DFT-r2SCAN gives a neutral N monovacancy (VN) (site 3 of 6) in YSc4InN6 in P3m1 (vs. pure elements, 36 atoms/cell) an energy of formation of 3.93 eV.
DFT-PBEsol gives the (110) surface of MgWRh2 in P4/mmm (4.0 Å film) an electron work function of 4.55 eV.
DFT-PBEsol predicts that Ag2In in I4_1/amd has a cell volume per atom of 18.3 Å³ per atom.
SCAN+rVV10 gives a sheet of NiBi2F8 a calculated largest energy gap near the Fermi level of 3.006 eV and a calculated energy separation between the highest filled and lowest empty states of 3.006 eV.
SevenNet-l3i5 (machine-learned potential) gives the (010) face of Fe2Pt3 in Fdd2 (12.9-Å-thick slab) (remark: doubtful: the cells may differ in a second way, such as a distortion that only some of them made, so their differences needn't come from the stated change) a surface energy σ of 1.99 J/m2.
HSE12s predicts that a sheet of NbSe2Cl2 in P-1 (2 layers) has an electron affinity (EA) of 3.87 eV.
DFT-r2SCAN predicts that a neutral Cu monovacancy (VCu) (next to 3 Al, 6 Cu and 3 Pt) in PtCu3Al in R3m (35-atom simulation cell) has an electronic DOS in a window of about ±0.4 eV centered on the Fermi energy of 0.381 states/eV per atom.
DFT-r2SCAN gives BaRuP in P4/nmm an elastic constant C33 of 38.59 GPa, an elastic constant C44 of 3.74 GPa and a Poisson's ratio νH in the Hill approximation of 0.279.
r²SCAN+D3(BJ)-ATM predicts that a neutral Sb-on-Cd antisite (SbCd) in RaCdSbF in P4/nmm (32-atom simulation cell) has a calculated largest energy gap near the Fermi level of 0.343 eV and a calculated energy separation between the highest filled and lowest empty states of 0.000 eV.
DFT-HSE06 gives a neutral La vacancy (next to 2 Ge and 1 In) in La4InGe in P21/m (24-atom cell, from the pure elements) (remark: doubtful: it includes the strain energy of another functional's geometry) an energy of formation of 0.67 eV.
DFT-r2SCAN gives CdBeHg2Te4 in I-42m an elastic constant C33 of 57.83 GPa, an elastic constant C44 of 24.76 GPa, an enthalpy of mixing ΔH_mix from the I-42m end members CdHg3Te4 and CdBe3Te4 of 3.971 meV per atom, a Poisson's ratio νH in the Hill approximation of 0.320, a vL (polycrystal) of 3.191 km/s and a speed of sound (shear waves, polycrystal) of 1.642 km/s.
DFT-r2SCAN gives an Au atom occupying a Si lattice site (AuSi) in Ta2Si in I4/mcm (1/8 substitution) an electronic DOS in a window of about ±0.4 eV centered on the Fermi energy of 0.553 states/eV per atom.
DFT-HSE06 gives the (010) face of Ga5PAs2Sb2 in Cm (8.2-Å-thick slab) a VBM depth below vacuum of 5.26 eV.
OFR2 predicts that a Bi atom occupying an As lattice site (BiAs) in Cu3AsSSe3 in Cm (1/4 substitution) (remark: doubtful: it includes the strain energy of another functional's geometry) has a substitution energy E_sub of -0.15 eV.
DFT (LDA) gives a neutral O vacancy in TeO3 in P6322 (48-atom cell, O-rich) (remark: doubtful: it includes the strain energy of another functional's geometry) an energy of formation of 2.21 eV.
DFT-r2SCAN predicts that Sn2Ge2TeSe3 in Cm has a cell volume per atom of 27.0 Å³ per atom.
HSE06@PBE predicts that La2O3 in C2/m (with -1% equibiaxial strain applied parallel to (11-20)) has a calculated largest energy gap near the Fermi level of 5.539 eV and a calculated energy separation between the highest filled and lowest empty states of 5.539 eV. In the lab, unstrained La2O3 (P-3m1) shows a band gap of 5.5 eV (optical edge).
vdW-DF3-opt1 gives an Au atom occupying a Zn lattice site (AuZn) (site 2 of 3) in Ba2Zn4In3Sn in P-4m2 (1/16 substitution) (remark: doubtful: it includes the strain energy of another functional's geometry) a substitution energy E_sub of -0.55 eV.
DFT-HSE06 gives the (010) face of Ag5Cu4 in Fmmm (4.0-Å-thick slab) (remark: doubtful) an electron work function of 4.36 eV.
DFT-r2SCAN gives the (110) surface of V2RhPt3 in Pmm2 (4.4 Å film) a surface energy σ of 1.99 J/m2.
DFT-PBEsol predicts that a Ti atom occupying a Nb lattice site (TiNb) in NbGe2 in P6_422 (1/9 substitution) has an electronic DOS in a window of about ±0.4 eV centered on the Fermi energy of 0.352 states/eV per atom.
DFT-PBEsol predicts that Pb2InGa3O8 in R-3m has a cell volume per atom of 13.2 Å³ per atom.
DFT-PBEsol gives a Cd atom occupying a Sc lattice site (CdSc) (4-fold site) in CaMgSc4O8 in R3m (1/16 substitution) a calculated largest energy gap near the Fermi level of 3.875 eV and a calculated energy separation between the highest filled and lowest empty states of 0.000 eV.
r²SCAN+D3(BJ)-ATM predicts that a Si atom occupying a P lattice site (SiP) in ordered AlP0.125As0.875 in R3 (1/4 substitution) has a calculated largest energy gap near the Fermi level of 0.706 eV and a calculated energy separation between the highest filled and lowest empty states of 0.000 eV.
DFT-PBEsol predicts that La2Pd2Si3Ge in Amm2 has a cell volume per atom of 19.4 Å³ per atom.
DFT-HSE06 predicts that B7P4AsSb2 in Cm has a calculated largest energy gap near the Fermi level of 1.354 eV and a calculated energy separation between the highest filled and lowest empty states of 1.354 eV.
BEEF-vdW gives TaTiVSnS8 in P2/m a cell volume per atom of 22.2 Å³ per atom.
DFT-PBEsol predicts that the (11-20) surface of SrRu2O6 in P-31m (5.2 Å film) has a surface energy σ of 0.74 J/m2.
rVV10 gives a Sb atom occupying a P lattice site (SbP) in HgAsP in P3m1 (1/9 substitution) an electronic DOS in a window of about ±0.4 eV centered on the Fermi energy of 0.086 states/eV per atom.
DFT-PBEsol gives an Al atom occupying a Mg lattice site (AlMg) (site 1 of 2) in Mg2La in P6_3/mmc (1/24 substitution) an electronic DOS in a window of about ±0.4 eV centered on the Fermi energy of 1.068 states/eV per atom.
rVV10 predicts that a Br atom occupying a S lattice site (BrS) (site 3 of 5) in Zr2Sn3S5Se5 in P3m1 (1/15 substitution) has a substitution energy E_sub of -0.03 eV.
DFT-PBEsol predicts that the (101) face of V5Ir4Pt in P4/mmm (10.7-Å-thick slab) has an electronic DOS in a window of about ±0.2 eV centered on the Fermi energy of 1.046 states/eV per atom.